[HSE06] trigonal MoHfSi2C4 (P3m1): average volume per atom = 12.2 Å^3/atom
[HSE06] rhombohedral InScS2 (R-3m): average volume per atom = 22.8 Å^3/atom
[rVV10] Ca2Al2Se5 (P-3m1), +0.5% biaxial strain in the (0001) plane: average volume per atom = 26.7 Å^3/atom
[PBEsol] monoclinic AgPdZn3 (C2/c): average volume per atom = 14.4 Å^3/atom
[PET-OMAD-S (machine-learned potential)] Cu2CdCl4 (P-42m): average volume per atom = 22.7 Å^3/atom
[HISS+SOC] CaB2Te4 (Cccm): average volume per atom = 26.8 Å^3/atom
[MACE-MPA-0 (machine-learned potential)] tetragonal CuPd2Fe (P4/mmm), [001] axis strained uniaxially by +0.75%: average volume per atom = 13.9 Å^3/atom
[HISS] MgScPdNi (F-43m): average volume per atom = 15.9 Å^3/atom
[r2SCAN] orthorhombic Al3CuRu2 (Cmmm), at a pressure of 7.5 GPa: average volume per atom = 12.6 Å^3/atom
[HSE06] orthorhombic PtRhMoTa (Pmmm): average volume per atom = 15.1 Å^3/atom
[HSE06] orthorhombic In2K (Imma): average volume per atom = 32.4 Å^3/atom
[PBEsol] LaIn2BiTe4 (P2/m): average volume per atom = 33.9 Å^3/atom
[PBEsol] CsKBiF6 (P3m1): average volume per atom = 18.6 Å^3/atom
[CHGNet 0.3.0 (machine-learned potential)] rhombohedral NbLaCa2O6 (R3), at a pressure of 4 GPa: average volume per atom = 14.3 Å^3/atom
[PET-MAD-S 1.6+D3(BJ) (machine-learned potential)] Sr2RuH6 (Fm-3m): average volume per atom = 11.9 Å^3/atom [experiment: volume 12.19 Å³/atom (diffraction)]
[r2SCAN] cubic GaAs2 (Pa-3): average volume per atom = 20.5 Å^3/atom